Simulation summary

NiZnMg₂ in P4/mmm by r2SCAN -> volume 15 Å³ per atom
AuAgK₂H₆ in I4/mmm by MS2 (remark: doubtful: it includes the strain energy of another functional's geometry) -> formation energy -0.1 eV per atom
ZnMg₃O₄ in P3m1, biaxial ε∥ = +1.5%, (0001) plane by PET-OMat-S (machine-learned potential) -> volume 13 Å³ per atom
Al₄MgSr in Cmmm by r2SCAN -> density of states within about 0.4 eV of the Fermi level 0.445 states/eV per atom
MgSi₂ in R-3m by TM -> density of states within about 0.2 eV of the Fermi level 0.257 states/eV per atom, mean Fermi velocity 7.940 10⁵ m/s
CaRhP in P-6m2 by r2SCAN -> formation energy -1.1 eV per atom
AgSr₂ in I4/mmm by BLYP -> volume 38 Å³ per atom
HfSnSiGeO₇ in P1 by PBEsol (remark: without LO-TO splitting) -> highest zone-center phonon frequency 918 cm⁻¹
GaPdRuTi in I-4m2 by r2SCAN -> density of states within about 0.2 eV of the Fermi level 0.297 states/eV per atom, mean Fermi velocity 5.862 10⁵ m/s, Drude plasma energy (mean over directions) 4.401 eV, Drude plasma energy (in the basal plane) 1.361 eV, Drude plasma energy (along c) 7.376 eV, resistivity times mean free path, ρλ (mean over directions) 15.71 10⁻¹⁶ Ω m²
YAu5 in P6/mmm by vdW-DF-cx (remark: doubtful: it includes the strain energy of another functional's geometry) -> formation energy -0.4 eV per atom
Hf₃Se₂ in I4/mmm by r2SCAN+rVV10 -> density of states within about 0.2 eV of the Fermi level 0.290 states/eV per atom
AlN in F-43m, +2.4% shear strain between [001] and [110] by r2SCAN (remark: without LO-TO splitting) -> highest zone-center phonon frequency 673 cm⁻¹ [lab value: AlN (F-43m): highest zone-centre phonon 646 cm⁻¹ (film, infrared spectroscopic ellipsometry)]
Li₂NaP in R3m by HSE06 (remark: doubtful) -> hole mass (harmonic mean over directions) 0.460 m_e
Al₃GaAs₄ in P3m1 by PBEsol (remark: without LO-TO splitting) -> highest zone-center phonon frequency 374 cm⁻¹
RbCs₃N₆Br₂ in P4 by PET-OMat-S (machine-learned potential) -> elastic constant C44 3.89 GPa, Poisson's ratio (Hill average) 0.276, longitudinal speed of sound in a polycrystal 2.613 km/s, transverse speed of sound in a polycrystal 1.453 km/s, elastic Debye temperature 158.1 K
La₂MgSiO₆ in R-3 by r2SCAN (remark: doubtful: two programs disagree under PBEsol) -> mean lattice thermal conductivity at 300 K 5.365 W/(m K), lattice thermal conductivity across the c axis at 300 K 4.976 W/(m K), lattice thermal conductivity along the c axis at 300 K 6.144 W/(m K), mean lattice thermal conductivity at 300 K with a single isotope of each element 5.402 W/(m K)
VZrB₄ in P6/mmm, 1:1 superlattice by PBEsol -> resistivity times mean free path, ρλ (along c) 11.11 10⁻¹⁶ Ω m²
Ni₂Pt in Cmcm by r2SCAN+rVV10 -> net magnetic moment 0.7 μB per atom
In₂TeSe in R3m by GW (G0W0@r2SCAN) -> calculated smallest direct gap 0.931 eV
yttrium pyrogermanate (Y₂Ge₂O₇) in C2/m, biaxial ε∥ = +1%, (001) plane by LDA -> volume 14 Å³ per atom [lab value: unstrained Y2Ge2O7 (P43212): volume 13.01 Å³/atom (295 K, diffraction)]
Ti₂ZrPb₃O₉ in P4mm by MACE-MPA-0 (machine-learned potential) (remark: without LO-TO splitting) -> highest zone-center phonon frequency 884 cm⁻¹
strontium metaniobate (SrNb₂O₆) in C2/m by r2SCAN (remark: doubtful) -> hole mass (harmonic mean over directions) 1.380 m_e
AlLaF₆ in Fm-3m by SevenNet-l3i5 (machine-learned potential) (remark: without LO-TO splitting) -> highest zone-center phonon frequency 607 cm⁻¹
Mg3ZnZr4Bi4 in I4mm by PBEsol -> density of states within about 0.4 eV of the Fermi level 0.431 states/eV per atom